DFT results

| crystal | symmetry | case | method | remark | result | observed |
|---|---|---|---|---|---|---|
| monoclinic SrZnF5 | No. 15 | Na at the Sr position, 1 in 4 | r²SCAN | - | lattice parameter a 9.213 Å; b-axis lattice constant 6.443 Å; unit-cell parameter c 7.989 Å; avg. dopant–NN distance (7 neighbors) 2.377 Å; change in average atomic volume -2.946 % | - |
| RaSb2O6 | C2/m | - | r²SCAN | - | lattice parameter a 5.338 Å; b-axis lattice constant 9.246 Å; unit-cell parameter c 5.991 Å; volumetric mass density 6.352 g/cm³; average nearest-neighbor distance 2.087 Å; average nearest-neighbor distance around Sb (CN = 6) 1.999 Å | - |
| 3R-molybdenum(IV) sulfide | No. 160 | Rh at the Mo position, 5% Rh | r2SCAN+D3(BJ) | - | lattice parameter a 3.181 Å; unit-cell parameter c 18.38 Å; avg. dopant–NN distance (6 neighbors) 2.386 Å; change in average atomic volume 0.244 % | - |
| SrCaMgAsSb | Cmc21 | - | HSE | - | lattice parameter a 4.502 Å; b-axis lattice constant 17.15 Å; unit-cell parameter c 7.677 Å; volumetric mass density 3.908 g/cm³; average nearest-neighbor distance 2.865 Å; minimum nearest-neighbour distance 2.655 Å | - |
| tetragonal Ta4Pt5Zn | No. 123 | Pd at the Pt position (site 1 of 3), 20% Pd | r²SCAN | - | lattice parameter a 2.821 Å; unit-cell parameter c 19.79 Å; avg. dopant–NN distance (12 neighbors) 2.841 Å; change in average atomic volume -0.059 % | - |
| orthorhombic Sc3CoCu2 | No. 65 | - | GGA-PBEsol | - | lattice parameter a 4.522 Å; b-axis lattice constant 13.44 Å; unit-cell parameter c 3.132 Å | - |
| tetragonal Ba2CuBiO6 | No. 139 | Cd at the Cu position, 1 in 4 | GGA-PBEsol | - | lattice parameter a 5.843 Å; unit-cell parameter c 8.266 Å; avg. dopant–NN distance (6 neighbors) 2.117 Å; change in average atomic volume 2.796 % | - |
| tetragonal Ca2MnIr4P3 | No. 115 | Cu at the Ir position (site 2 of 3), 12.5% Cu | r²SCAN | not the ground state | lattice parameter a 4.033 Å; unit-cell parameter c 10.03 Å; avg. dopant–NN distance (4 neighbors) 2.436 Å; change in average atomic volume -0.018 % | - |
| tetragonal CrFeNi14 | No. 123 | - | r²SCAN | - | lattice parameter a 4.956 Å; unit-cell parameter c 7.006 Å | - |
| tetragonal BaPdSiGe2 | No. 107 | - | r²SCAN | - | lattice parameter a 4.543 Å; unit-cell parameter c 10.21 Å | - |
| orthorhombic CdZnSSe | No. 25 | - | r²SCAN | - | lattice parameter a 4.049 Å; b-axis lattice constant 4.050 Å; unit-cell parameter c 17.49 Å | - |
| orthorhombic HfNb3C4 | No. 65 | Sc at the Nb position (site 1 of 2), 1 in 12 | r²SCAN | - | lattice parameter a 6.395 Å; b-axis lattice constant 9.048 Å; unit-cell parameter c 3.199 Å; avg. dopant–NN distance (6 neighbors) 2.270 Å; change in average atomic volume 0.419 % | - |
| tetragonal Nb2Ni9Cu | No. 123 | vanadium at the Nb position, 1 in 8 | r²SCAN | - | lattice parameter a 3.597 Å; unit-cell parameter c 10.66 Å; avg. dopant–NN distance (12 neighbors) 2.502 Å; change in average atomic volume -0.846 % | - |
| NiWO4 | P2/c | - | GGA-PBEsol | not the ground state | lattice parameter a 4.530 Å; b-axis lattice constant 5.624 Å; unit-cell parameter c 4.893 Å | a = 4.599, b = 5.661, c = 4.907 Å (powder, on the paper's own axes) |
| cubic TaZn7 | No. 225 | - | r²SCAN | - | lattice parameter a 7.792 Å | - |
| MgCu2SiS2Se2 | Fmm2 | Ga substituting for Si, 1 in 4 | r²SCAN | - | lattice parameter a 7.757 Å; b-axis lattice constant 7.857 Å; unit-cell parameter c 10.70 Å; avg. dopant–NN distance (4 neighbors) 2.340 Å; change in average atomic volume 1.022 % | - |
| orthorhombic YCu4Ga | No. 65 | - | GGA-PBEsol | - | lattice parameter a 5.004 Å; b-axis lattice constant 8.629 Å; unit-cell parameter c 4.089 Å | - |
| rhombohedral Sr2Pt3Sn | No. 166 | Ba at the Sr position, 1 in 8 | r²SCAN | - | lattice parameter a 5.817 Å; unit-cell parameter c 13.29 Å; avg. dopant–NN distance (16 neighbors) 3.401 Å; change in average atomic volume 1.012 % | - |
| monoclinic La2NiGeO6 | No. 12 | Si at the Ge position, 1 in 4 | r²SCAN | not the ground state | lattice parameter a 9.453 Å; b-axis lattice constant 5.440 Å; unit-cell parameter c 5.520 Å; avg. dopant–NN distance (6 neighbors) 1.809 Å; change in average atomic volume -1.332 % | - |
| cubic scandium(III) fluoride | No. 221 | Cl at the F position, 1 in 24 | HSE | - | lattice parameter a 4.021 Å; avg. dopant–NN distance (2 neighbors) 2.443 Å; change in average atomic volume -0.977 % | - |
| rhombohedral VCo2Ni | No. 166 | - | GGA-PBEsol | - | lattice parameter a 4.944 Å; unit-cell parameter c 17.94 Å; volumetric mass density 8.951 g/cm³; average nearest-neighbor distance 2.400 Å; minimum nearest-neighbour distance 2.378 Å | - |
| hexagonal CaSb | No. 194 | - | r²SCAN | - | lattice parameter a 4.791 Å; unit-cell parameter c 6.565 Å | - |
| rhombohedral FeGa | No. 166 | Cu at the Fe position (site 1 of 3), 1 in 13 | r²SCAN | - | lattice parameter a 12.45 Å; unit-cell parameter c 7.741 Å; avg. dopant–NN distance (12 neighbors) 2.542 Å; change in average atomic volume 0.326 % | - |
| tetragonal WMoGeSi3 | No. 99 | In at the Si position (next to 1 Ge, 4 Mo, 4 Si and 1 W), under +0.75% of biaxial strain in the (001) plane, 8.33% In | GGA-PBEsol | - | lattice parameter a 3.249 Å; unit-cell parameter c 8.016 Å; avg. dopant–NN distance (10 neighbors) 2.708 Å; change in average atomic volume 1.537 % | - |